Simulation summary

trigonal Ga₂In₃YN₆ (P3m1) by DFT (PBE) -> calculated minimum direct energy gap 0.885 eV
Ba2ZrTiO6 (P4/mmm), +2% biaxial strain in the (100) plane by rigid-ion Morse (force field) -> average volume per atom 14.1 Å^3/atom
TaOCl3 (P42/mnm), at 1.5 GPa by r2SCAN+rVV10 -> m_e* 1.04 mₑ
orthorhombic In₃GaAs₃Bi (Amm2) by PET-OMat-S (machine-learned potential) -> average volume per atom 30.7 Å^3/atom
B1 RbCl by HSEsol -> calculated band gap 6.02 eV; vs expt.: band gap 8.2 eV (NaCl type)
monoclinic CuNiTi₂ (P2₁/m), ε_[001] = -0.75%, uniaxial by DFT-LDA -> average volume per atom 13.0 Å^3/atom
monoclinic Ga₃InAs₃Sb (Cm), ε_[001] = +3%, uniaxial by DFT-LDA -> energy relative to the unstrained structure 6.458 meV per atom, uniaxial stress (tension positive) 2.719 GPa
rutile WO₂ by r2SCAN meta-GGA -> electronic density of states near the Fermi level (within about 0.2 eV) 0.283 states/eV per atom
monoclinic InYSi₂O₇ (C2) by r2SCAN meta-GGA -> hole eff. mass (directional harmonic avg.) 2.523 mₑ
CdZn2S2Se (I-4m2), +2% uniaxial strain along [100], other dimensions held by DFT (PBEsol) (remark: doubtful) -> static dielectric constant κ 10.2
hexagonal AlBN₂ (P6̄m2) by PBE+D3(BJ) (remark: without LO-TO splitting) -> maximum zone-center phonon frequency (no LO-TO splitting) 1232 1/cm
trigonal Ga₂Ge₂Se₂S₃ (P3m1), constrained to the Sc₂Ge₂Se₂S₃ lattice by HSE06 hybrid DFT (remark: doubtful: the step to a band edge, which was taken from another method's bands, may not hold here) -> calculated minimum direct energy gap 0.922 eV
tetragonal PbTiO3 (P4mm), +3% uniaxial strain along [001], other dimensions held by GLLB-SC -> calculated minimum direct energy gap 4.037 eV
cubic Ti₂C (Fd3̄m) by DFT (PBE) -> length of lattice vector a 8.636 Å, calculated density 4.445 g/cc, avg. NN distance r_NN 2.106 Å; vs expt.: a = 8.6 Å (ordered carbon vacancies, 33 at.% C)
cubic HfSrO₃ by DFT (PBEsol) -> calculated density 7.591 g/cc, length of lattice vector a 4.096 Å, min. NN distance for Hf 2.048 Å; vs expt.: a = 4.08 Å (perovskite, cubic perovskite cell); HfSrO3 (orthorhombic perovskite, Pnma): density 7.6 g/cm³
trigonal ordered Cd₀.₂₅Zn₀.₇₅S (P3m1), ε_[11̄00] = +2.4%, uniaxial by DFT (PBEsol) -> average volume per atom 20.7 Å^3/atom
cubic AlPtW₆ (Pm3̄) by PET-OMAD-S (machine-learned potential) -> softest optical mode frequency at q = 0 (negative if unstable) 91.69 1/cm
tetragonal Zn₂EuGe₂ (P4/nmm), biaxially strained by +1.5% in the (110) plane by DFT (PBEsol) -> lattice strain perpendicular to the (110) planes -0.970 %
trigonal ordered In₀.₅Al₀.₅N (P3m1), biaxially strained by +1% in the (0001) plane by HSE06@PBE -> calculated band gap 2.07 eV; vs expt.: In0.5Al0.5N (alloy, wurtzite, P63mc): optical gap 2.56 eV (film, sputtered on sapphire, degenerate n-type 10^20-10^21 cm-3, Burstein-Moss shifted)
tetragonal NbSi₂C₃ (I4̄m2), uniaxial ε_[001] = -3%, ε_⊥ = 0 by PET-OMat-S (machine-learned potential) -> energy relative to the unstrained structure 10.88 meV per atom, uniaxial stress (tension positive) -10.07 GPa
trigonal ordered Mg₀.₃₇₅Zn₀.₆₂₅O (P3m1), 38% unlike-species pairs, P3m1 ordering by DFT (PBEsol) -> calculated density 4.619 g/cc, avg. NN distance r_NN 1.973 Å, length of lattice vector a 3.259 Å, c lattice constant 20.63 Å
GeSb₂SeTe₃, isolated sheet, uniaxial strain of +2% parallel to the shortest primitive vector, no Poisson relaxation by DFT (PBE) -> avg. NN distance r_NN 2.932 Å, z_max − z_min of the atomic positions 10.96 Å, min. Se–1NN distance 2.670 Å, maximum first-shell Se–neighbour separation r_max 2.714 Å
tetragonal MoW₂O₉ (P4/mmm), at 10 gigapascals by DFT (PBE) -> electronic density of states near the Fermi level (within about 0.4 eV) 0.089 states/eV per atom
orthorhombic Ga₂Ca₅As₆ (Pbam) by r2SCAN meta-GGA -> length of lattice vector a 11.39 Å, unit-cell edge length b 13.18 Å, c lattice constant 4.154 Å, calculated density 4.205 g/cc, avg. NN distance r_NN 2.687 Å, min. Ga–1NN distance 2.472 Å; vs expt.: a = 11.357, b = 13.224, c = 4.138 Å (diffraction, on the paper's own axes), density 4.11 g/cm³ (orthorhombic, directly measured)
tetragonal ordered In₀.₇₅Al₀.₂₅P (P4̄m2) by DFT (PBEsol) -> softest optical mode frequency at q = 0 (negative if unstable) 58.35 1/cm
ReO3-type AlF₃, biaxially strained by +2% in the (001) plane by PET-MAD-S 1.6 (machine-learned potential) -> energy relative to the unstrained structure 9.282 meV per atom, average in-plane stress (tensile positive) 6.111 GPa
orthorhombic Fe₂RbS₃ (Cmcm) by DFT (PBEsol) -> electronic density of states near the Fermi level (within about 0.4 eV) 0.656 states/eV per atom, spin polarisation of the electronic states near the Fermi level -6.04 %, maximum site-projected spin moment 0.296 μ_B
trigonal ordered In₀.₅Ga₀.₅As (P3m1) by MACE-MPA-0 (machine-learned potential) -> ΔE_f -0.27 eV atom⁻¹
Ag2MgHgAs2S6 (P1), -0.75% uniaxial strain along [100] by HSE06+D3(BJ) -> calculated band gap 2.38 eV
tetragonal GaCu (P4/mmm) by DFT (PBE) -> softest optical mode frequency at q = 0 (negative if unstable) 109.3 1/cm
HfZrNbN3 (P-3m1), -3% biaxial strain in the (0001) plane by DFT (PBEsol) -> length of lattice vector a 3.073 Å, c lattice constant 15.92 Å, calculated density 10.32 g/cc, avg. NN distance r_NN 2.200 Å, min. N–1NN distance 2.183 Å, maximum first-shell N–neighbour separation r_max 2.260 Å
trigonal AlGaInP₃ (P3m1), +2% equibiaxial strain in (101̄0), other strain components zero by HSE06@PBE -> calculated band gap 1.77 eV